First-principles data

Q: What does PBE+U give for MnB₂O₄F in #145?
A: The volume per atom is 10.7 Å³ per atom.

Task: estimate the GGA-PBEsol result for ordered Cd₀.₂₅Mg₀.₅Zn₀.₂₅O in #38 (under biaxial strain of +1.2% in the (001) plane).
Answer: volume per atom 13.6 Å³ per atom

Task: estimate the GGA-PBEsol result for ordered PbHf₀.₅Ti₀.₅O₃ in #123 (starting from the P4/mmm structure).
Answer: volume per atom 12.9 Å³ per atom

Task: estimate the rev-vdW-DF2 result for LaPdGa₂ in #65 (P = 9 GPa).
Answer: volume per atom 19.8 Å³ per atom

Task: estimate the MEAM (force field) result for MnFe₃Ni₁₂ in #123 (under biaxial strain of -0.8% in the (001) plane).
Answer: volume per atom 11.2 Å³ per atom

Q: What does GGA-PBEsol give for Cu₂NiPbS₄ in #82 (uniaxial strain ε = -0.8% along [001])?
A: The volume per atom is 19.1 Å³ per atom.

Task: estimate the Stillinger-Weber (force field) result for ordered ZnS₀.₆Te₀.₄ in #5 (uniaxial strain ε = +2% along [010]).
Answer: volume per atom 23.5 Å³ per atom

Task: estimate the GGA-PBE result for ordered Na₀.₂₅Li₀.₇₅H in #47.
Answer: volume per atom 9.6 Å³ per atom

Task: estimate the PET-OMat-S (machine-learned potential) result for YScIn₂N₄ in #69 (uniaxial strain ε = +3% along [010]).
Answer: volume per atom 13.3 Å³ per atom

Q: What does PET-MAD-S 1.6 (machine-learned potential) give for VW₇N₈ in #156?
A: The volume per atom is 10.0 Å³ per atom.

Task: estimate the GGA-PBEsol result for ordered Cd₀.₂Zn₀.₈S₀.₈Se₀.₂ in #160.
Answer: volume per atom 20.9 Å³ per atom

Task: estimate the MACE-MPA-0 (machine-learned potential) result for ZrTi₂N₃ in #139.
Answer: volume per atom 10.7 Å³ per atom

Q: What does GFN1-xTB (tight binding) give for ordered Si₀.₅Ge₀.₅ in #156?
A: The volume per atom is 23.1 Å³ per atom.

Task: estimate the GGA-PBE result for SiC in P3m1.
Answer: volume per atom 10.9 Å³ per atom
Experiment gives SiC (R3m) a volume of 10.35 Å³/atom (diffraction).

Q: What does r2SCAN meta-GGA give for SnFCl in #129?
A: The volume per atom is 19.7 Å³ per atom.
Measurements on SnFCl (Pnma) find a volume of 22.59 Å³/atom (diffraction).

Q: What does GGA-PBE give for B4 MgO?
A: The volume per atom is 12.1 Å³ per atom.
In the lab, MgO (Fm-3m) shows a volume of 9.34 Å³/atom (296 K, diffraction).